## AlB2-type YB2, pressurized to 8 GPa
PBEsol results
lattice parameter along the a axis: 3.226 Å
cell length c: 3.770 Å
theoretical density: 5.401 g/cm3
average nearest-neighbor distance: 2.125 Å
shortest B–neighbor distance in the first coordination shell: 1.863 Å
distance from B to its farthest first-shell neighbor: 1.863 Å
experimental value: YB2 (AlB2 type, P6/mmm) at ambient pressure: a = 3.304, c = 3.846 Å, density 5.05 g/cm³ (calculated from the unit cell)

## rock-salt YS in Fm-3m, at 1.5 GPa
PBEsol results
lattice parameter along the a axis: 5.432 Å
theoretical density: 5.012 g/cm3
average nearest-neighbor distance: 2.716 Å
shortest S–neighbor distance in the first coordination shell: 2.716 Å
distance from S to its farthest first-shell neighbor: 2.716 Å
relative volume variation: -1.386 %
experimental value: YS (NaCl type, Fm-3m) at ambient pressure: a = 5.466 Å; YS (cubic, Fm-3m) at ambient pressure: density 4.95 g/cm³ (theoretical density)

## rhombohedral ordered Sc0.5In0.5N in No. 166
PBEsol results
lattice parameter along the a axis: 3.252 Å
cell length c: 15.57 Å
theoretical density: 6.561 g/cm3
average nearest-neighbor distance: 2.264 Å

## chalcopyrite AgInS2 in I-42d
PBEsol results
lattice parameter along the a axis: 5.801 Å
cell length c: 11.34 Å
theoretical density: 4.993 g/cm3
average nearest-neighbor distance: 2.486 Å
experimental value: a = 5.828, c = 11.19 Å (chalcopyrite, L.T., 298 K), density 5 g/cm³ (chalcopyrite, X-ray)

## MoSi2-type Al2Os, under biaxial strain of -0.5% in the (110) plane
PBEsol results
lattice parameter along the a axis: 3.152 Å
cell length c: 8.247 Å
theoretical density: 9.899 g/cm3
average nearest-neighbor distance: 2.591 Å
shortest Os–neighbor distance in the first coordination shell: 2.591 Å
distance from Os to its farthest first-shell neighbor: 3.152 Å
experimental value: unstrained Al2Os (MoSi2 type, I4/mmm): a = 3.162, c = 8.302 Å

## half-Heusler LuNiSb in F-43m
PBEsol results
lattice parameter along the a axis: 6.184 Å
theoretical density: 9.983 g/cm3
average nearest-neighbor distance: 2.678 Å
mean nearest-neighbour (NN) distance of lutetium for a coordination number of 4: 2.678 Å
experimental value: a = 6.219 Å (diffraction)

## rhombohedral CdCl2 in No. 166
PBE+D3(BJ) results
lattice parameter along the a axis: 3.851 Å
cell length c: 17.50 Å
theoretical density: 4.064 g/cm3
average nearest-neighbor distance: 2.649 Å
experimental value: a = 3.844, c = 17.489 Å (C19), density 4.047 g/cm³ (hexagonal, 298 K)

## MgMoN2 in P63/mmc
PBEsol results
lattice parameter along the a axis: 2.899 Å
cell length c: 10.51 Å
theoretical density: 6.440 g/cm3
average nearest-neighbor distance: 2.118 Å
shortest Mo–neighbor distance in the first coordination shell: 2.108 Å
distance from Mo to its farthest first-shell neighbor: 2.108 Å
experimental value: a = 2.911, c = 10.55 Å (powder XRD)

## B2 AuMg
PBEsol results
lattice parameter along the a axis: 3.256 Å
theoretical density: 10.65 g/cm3
average nearest-neighbor distance: 2.820 Å
mean nearest-neighbour (NN) distance of gold for a coordination number of 8: 2.820 Å
experimental value: a = 3.266 Å (CsCl type (B2))

## antiperovskite InTi3C
PBEsol results
lattice parameter along the a axis: 4.198 Å
theoretical density: 6.069 g/cm3
average nearest-neighbor distance: 2.273 Å
mean nearest-neighbour (NN) distance of indium for a coordination number of 12: 2.969 Å
experimental value: a = 4.199 Å (perovskite)

## In3GaN4 in P-4m2
PBEsol results
lattice parameter along the a axis: 3.429 Å
cell length c: 9.792 Å
theoretical density: 6.783 g/cm3
average nearest-neighbor distance: 2.088 Å

## rock-salt PbSe in Fm-3m, at 2 GPa
r2SCAN results
lattice parameter along the a axis: 6.106 Å
theoretical density: 8.351 g/cm3
average nearest-neighbor distance: 3.053 Å
shortest Pb–neighbor distance in the first coordination shell: 3.053 Å
distance from Pb to its farthest first-shell neighbor: 3.053 Å
relative volume variation: -3.510 %
experimental value: PbSe (clausthalite, Fm-3m) at ambient pressure: density 8.1 g/cm³ (288 K); PbSe (rock salt, Fm-3m) at ambient pressure: a = 6.097 Å (1.2 K, neutron powder diffraction)